Calculated properties

Sr₃NiRuO₆ [R3̄c, No. 167]
functional: PBE+U
average volume per atom: 13.8 A^3/atom

MgZrO₃ [P4mm, No. 99]
functional: MACE-MPA-0+D3(BJ) (machine-learned potential)
average volume per atom: 14.6 A^3/atom

SnSiGe₂ [R3m, No. 160], -3% isotropic strain within the (0001) plane
functional: DFT (PBEsol)
density of states within about 0.2 eV of the Fermi energy: 0.122 states/eV per atom
energy relative to the unstrained structure: 21.45 meV per atom
average in-plane stress (σxx + σyy)/2 (tensile > 0): -4.471 GPa

CaZrCd₄Sb₄ [P2/m, No. 10], under biaxial strain of -1.5% in the (001) plane, other dimensions fixed
functional: PET-OMAD-S (machine-learned potential)
energy relative to the unstrained structure: 4.375 meV per atom
average in-plane stress (σxx + σyy)/2 (tensile > 0): -1.843 GPa

Mo₄SSe₇ [Pm, No. 6], +2.4% uniaxial strain parallel to [100]
functional: PBE+D3(BJ)
remark: doubtful
electron band mass: 0.60 m_e

SnGeSe₂ [Pmn2₁, No. 31], +1.2% isotropic strain within the (010) plane
functional: rev-vdW-DF2
unit-cell edge length a: 4.086 angstrom
cell length b: 11.26 angstrom
length of lattice vector c: 4.499 angstrom
calculated density: 5.604 g cm⁻³
nearest-neighbor distance averaged over all atoms: 2.682 angstrom
min. Se–1NN distance: 2.579 angstrom

TiVO₄ [I4̄m2, No. 119], [110], [001] shear strain component = +6.75%
functional: DFT (PBE)
calculated VBM–CBM gap: 0.00 eV

hcp Li
functional: MEAM (force field)
average volume per atom: 21.3 A^3/atom
expt.: volume = 21.34 Å³/atom (78 K, diffraction)

Ti₂SeS [Pmm2, No. 25], +3.6% isotropic strain within the (010) plane
functional: GFN1-xTB (tight binding)
density of states within about 0.2 eV of the Fermi energy: 3.249 states/eV per atom
average electron speed at the Fermi level: 0.378 10⁵ m/s
average in-plane stress (σxx + σyy)/2 (tensile > 0): 4.820 GPa

PtFe₅ [C2/m, No. 12], lattice fixed to that of PtNi₅
functional: DFT (PBE)
spin polarization near the Fermi level: -16.26 %
largest atomic spin magnetic moment: 2.529 Bohr magnetons

FeMnO₂ [C2/m, No. 12]
functional: DFT-LDA
remark: doubtful
density of states within about 0.4 eV of the Fermi energy: 0.791 states/eV per atom

MgTa₂O₆ [P4₂/mnm, No. 136]
functional: DFT (PBEsol)
direction-averaged hole mass mh (harmonic mean): 1.968 m_e

trigonal Se [P3221], -1.5% uniaxial strain along [1-100]
functional: PBE+D3(BJ)
mean transverse strain ε_trans: 0.378 %

SrCaHf₂O₆ [I4̄2m, No. 121], -2.4% isotropic strain within the (001) plane
functional: r2SCAN meta-GGA
average volume per atom: 12.8 A^3/atom

telluronevskite (Bi₃TeSe₂) [P3̄m1, No. 164]
functional: PBE+D3(BJ)
formation enthalpy: -0.27 eV/atom

Hf₂S₂SeTe [P3m1, No. 156]
functional: PBE+D3(BJ)
density of states within about 0.2 eV of the Fermi energy: 0.344 states/eV per atom

IrCu₂ [I4/mmm, No. 139]
functional: AM05
density of states within about 0.2 eV of the Fermi energy: 0.891 states/eV per atom
average electron speed at the Fermi level: 3.773 10⁵ m/s

HfSnO4 [R-3m]
functional: DFT (PBEsol)
average volume per atom: 11.0 A^3/atom

Hf₂GeO₆ [P3̄m1, No. 164]
functional: TPSS
remark: doubtful: it includes the strain energy of another functional's geometry
formation enthalpy: -2.70 eV/atom

Zr₂CoCu [Pm, No. 6]
functional: DFT (PBEsol)
lowest optical-branch frequency at the BZ center (negative for an imaginary mode): 119.2 cm⁻¹

ScCl3 [R-3], +1.5% biaxial strain in the (0001) plane
functional: PET-OMat-S+D3(BJ) (machine-learned potential)
energy relative to the unstrained structure: 2.101 meV per atom
average in-plane stress (σxx + σyy)/2 (tensile > 0): 0.848 GPa

MnSb [P6₃/mmc, No. 194], under 7.5 GPa pressure
functional: DFT-LDA
remark: doubtful
largest atomic spin magnetic moment: 1.981 Bohr magnetons
expt.: MnSb (NiAs type, P63/mmc) at ambient pressure: ordered moment = 3.3 μB (powder, for Mn, 293 K, magnetic form factor extrapolated to zero scattering vector, neutron diffraction)

Pb₂Mg₂SeTe₃ [Pmmm, No. 47]
functional: DFT (PBE)
density of states within about 0.2 eV of the Fermi energy: 0.069 states/eV per atom

AlAg [C2/m, No. 12]
functional: PBE+D4
average volume per atom: 16.3 A^3/atom
expt.: AlAg (R-3m): volume = 17.18 Å³/atom (diffraction)